RuSe₂ (ruthenium diselenide) [No. 58] / revTPSS / computed minimum vertical band gap 1.255 eV
GeSc₂SeTe₃ [No. 44] / PET-OMat-S (machine-learned potential) / formation energy -0.89 eV/atom
W [Fm-3m] / DFT (PBEsol) / N(E) within ~0.2 eV of EF 1.255 states/eV per atom / average electron speed at the Fermi level 4.845 10⁵ m/s
CSiO₄ [No. 22] / SevenNet-0+D3(BJ) (machine-learned potential) / formation energy -1.80 eV/atom
Ti₄GeSi₇ [No. 5], -3% uniaxial strain along [001] / PET-OMAD-S (machine-learned potential) / average volume per atom 13.8 Å³ per atom
Ga₄Se₃Te₃ [No. 8] / DFT-LDA / average volume per atom 24.2 Å³ per atom
CdZnBr4, sheet / DFT (PBEsol) / a 3.828 angstrom / cell parameter along the b axis 6.686 angstrom / mean nearest-neighbour distance 2.640 angstrom / separation of the outermost nuclei along the surface normal 3.071 angstrom
Ta₆WC₇ [No. 12] / SCAN / N(E) within ~0.4 eV of EF 0.334 states/eV per atom
Th3Si2 [P4/mbm], +2% biaxial strain in the (100) plane / DFT (PBEsol) / N(E) within ~0.2 eV of EF 0.865 states/eV per atom / E_strained − E_unstrained 11.15 meV atom⁻¹ / average in-plane stress (σxx + σyy)/2 (tensile > 0) 3.415 GPa
GeZnSSe [No. 187] / rev-vdW-DF2 / crystallographic density Dx 3.838 g/cm3 / mean nearest-neighbour distance 2.434 angstrom / a 3.891 angstrom / c 16.44 angstrom / average nearest-neighbor distance at the 3-coordinate Ge site 2.541 angstrom
Ni2CoInSb [P3m1] / MACE-MPA-0 (machine-learned potential) / formation energy -0.03 eV/atom
Ti₃VSi₈ [No. 21] / DFT (PBEsol) / a 8.120 angstrom / cell parameter along the b axis 8.455 angstrom / c 4.717 angstrom / crystallographic density Dx 4.299 g/cm3 / mean nearest-neighbour distance 2.498 angstrom
PtPdGe₂ [No. 11] / DFT-LDA (remark: doubtful: it includes the strain energy of another functional's geometry) / formation energy -0.46 eV/atom
VCl₂ (vanadous chloride) [No. 12], +2.25% biaxial strain in the (001) plane, other dimensions held / PBE+D3(BJ) / mean nearest-neighbour distance 2.463 angstrom / shortest V–neighbor distance in the first coordination shell 2.463 angstrom / largest V–ligand distance in the first coordination shell 2.479 angstrom
Ni₂Si (dinickel silicide) [No. 225] / DFT (PBE) / average volume per atom 12.5 Å³ per atom [lab value: Ni2Si (P63/mmc): volume 10.22 Å³/atom (diffraction)]
Ag₂Cu₃NiSn₂ [No. 6], -3.6% biaxial strain in the (001) plane / DFT (PBE) / a 4.844 angstrom / cell parameter along the b axis 4.299 angstrom / c 6.090 angstrom / crystallographic density Dx 9.205 g/cm3 / mean nearest-neighbour distance 2.647 angstrom / shortest Cu–neighbor distance in the first coordination shell 2.559 angstrom
Na2CuF4 [P21/c], +3% uniaxial strain along [010] / DFT (PBE) (remark: doubtful) / hole conductivity effective mass (directional harmonic mean) 8.734 m₀
TaVO5 [Pm] / PET-MAD-S 1.6+D3(BJ) (machine-learned potential) / average volume per atom 12.3 Å³ per atom [lab value: TaVO5 (Pnma): volume 16.19 Å³/atom (diffraction)]
Be₃MgO₄ [No. 121], -1.5% biaxial strain in the (100) plane / PBE0 / computed minimum vertical band gap 8.549 eV
GeSi₃O₈ [No. 65], -1.5% uniaxial strain along [010] / rigid-ion Morse (force field) / average volume per atom 8.5 Å³ per atom
K₂Au₂I₃F₃ [No. 42] / DFT (PBE) / computed minimum vertical band gap 0.652 eV
B₆N₅As [No. 189] / PET-OMAD-S (machine-learned potential) (remark: doubtful: it includes the strain energy of another functional's geometry) / formation energy -0.72 eV/atom
CuInC2O6 [R-3], +0.75% biaxial strain in the (0001) plane / PBEsol+D3(BJ) / average volume per atom 10.3 Å³ per atom
B2 NiMn [No. 221], -3% uniaxial strain along [111] / MACE-MPA-0 (machine-learned potential) / average volume per atom 12.4 Å³ per atom [lab value: unstrained NiMn (Pm-3m): volume 13.23 Å³/atom (diffraction)]